DFT results

compound & space group & case & method & remark & result & experimental value \\
\hline
rhombohedral perovskite LaCuO$_{3}$ & - & Mo$_{Cu}$ defect, 1 of 8 replaced & BEEF-vdW & doubtful: it includes the strain energy of another functional's geometry & energy of substitution -6.62 eV & - \\
NaCuBrI & P3m1 & (11-20)-oriented surface, slab thickness = 4.3 Å & PET-OMAD-S (machine-learned potential) & - & surface energy 0.13 J/m² & - \\
Cr3Pt3Au2 & Cmmm & - & PET-OMat-S (machine-learned potential) & not the ground state & Debye characteristic temperature from elastic data 250.8 K & - \\
ordered Ta$_{0.5}$Nb$_{0.5}$W$_{2}$Mo & P-4m2 & V$_{W}^{0}$ defect (site 1 of 3), 32-atom simulation cell & DFT-PBEsol & - & D(E) averaged from about 0.4 eV below to about 0.4 eV above E$_{F}$ 0.620 states/eV per atom & - \\
Ga4SiO8 & C2/m & (001) surface, 7.5 Å film & DFT-HSE06 & - & surface energy 1.32 J/m² & - \\
ZrPtS$_{3}$Se & P3m1 & - & r2SCAN+D3(BJ) & - & calculated bandgap energy 0.54 eV & - \\
Rb$_{2}$LiCrBr$_{6}$ & P-3m1 & (10-10)-oriented surface, slab thickness = 18.9 Å & DFT-HSE06 & - & maximum atom-resolved spin moment 3.029 μB & - \\
Mg2Zn3Se4Te & R3m & - & DFT-r2SCAN & - & lattice parameter a 4.140 Å; c 51.32 Å & - \\
Cd3HgS4 & Pm-3m & - & WC & - & calculated bandgap energy 0.00 eV & - \\
Ta$_{5}$Nb$_{2}$C$_{7}$ & R-3m & - & LDA (VWN) & - & D(E) averaged from about 0.4 eV below to about 0.4 eV above E$_{F}$ 0.329 states/eV per atom & - \\
cubic Laves phase TiCo$_{2}$ & - & Ce$_{Ti}$ defect, 1 of 8 replaced & DFT-r2SCAN & - & D(E) averaged from about 0.4 eV below to about 0.4 eV above E$_{F}$ 1.336 states/eV per atom & - \\
V2Al3 & P4132 & (001) surface, 8.3 Å film & DFT (LDA) & - & calculated bandgap energy 0.00 eV & - \\
VRhSb & F-43m & (110) surface, 10.6 Å film & DFT-PBEsol & - & electron work function 4.49 eV & - \\
pilsenite (Bi$_{4}$Te$_{3}$) & - & - & DFT-PBEsol & - & cell volume per atom 33.7 Å³/atom & volume 34.22 Å³/atom (diffraction) \\
Mo$_{2}$IrNiGe$_{2}$ & P-4m2 & (001)-oriented surface, slab thickness = 18.9 Å & DFT-r2SCAN & - & D(E) averaged from about 0.2 eV below to about 0.2 eV above E$_{F}$ 0.677 states/eV per atom; DOS spin polarization near E$_{F}$ 0.85 %; maximum atom-resolved spin moment 0.913 μB & - \\
RhPd3As8 & R-3 & (0001) surface, 3.5 Å film & DFT-HSE06 & doubtful: it includes the strain energy of another functional's geometry & surface energy 0.75 J/m² & - \\
ordered MgGa$_{1.5}$Al$_{0.5}$O$_{4}$ & C2/m & - & LDA+SOC & - & calculated widest gap in the density of states around E$_{F}$ 3.026 eV; calculated HOMO-LUMO energy gap ΔE$_{HL}$ 3.026 eV & - \\
HfZrTi6Ge4 & Amm2 & - & DFT-r2SCAN & - & ρ 6.865 g/cc; average nearest-neighbor distance ⟨d$_{NN}$⟩ 2.690 Å; lattice parameter a 5.294 Å; unit cell dimension b 5.292 Å; c 14.63 Å; mean bond length at the Zr site for 5-fold coordination 2.729 Å & - \\
Ti5TaCo6 & Cmmm & - & MACE-MPA-0 (machine-learned potential) & - & E$_{form}$ -0.33 eV per atom & - \\
ordered In$_{0.8}$Ga$_{0.2}$As & I-4m2 & (100)-oriented surface, slab thickness = 8.5 Å & BEEF-vdW & doubtful: it includes the strain energy of another functional's geometry & surface energy 0.49 J/m² & - \\
ordered Sn$_{0.5}$Si$_{1.5}$GeC & P3m1 & - & DFT (LDA) & - & D(E) averaged from about 0.4 eV below to about 0.4 eV above E$_{F}$ 0.129 states/eV per atom & - \\
Sc2Zr3C4 & C2/m & (001) surface, 14.1 Å film & PET-OMat-S (machine-learned potential) & - & surface energy 1.08 J/m² & - \\
Mg$_{6}$Pd$_{2}$Cu & P-3m1 & (11-20)-oriented surface, slab thickness = 9.1 Å & HSE12s & - & calculated bandgap energy 0.00 eV & - \\
La$_{2}$YPt$_{2}$ & P4/mbm & La$_{i}^{0}$ defect, 30-atom simulation cell & DFT-HSE06 & - & D(E) averaged from about 0.4 eV below to about 0.4 eV above E$_{F}$ 0.705 states/eV per atom & - \\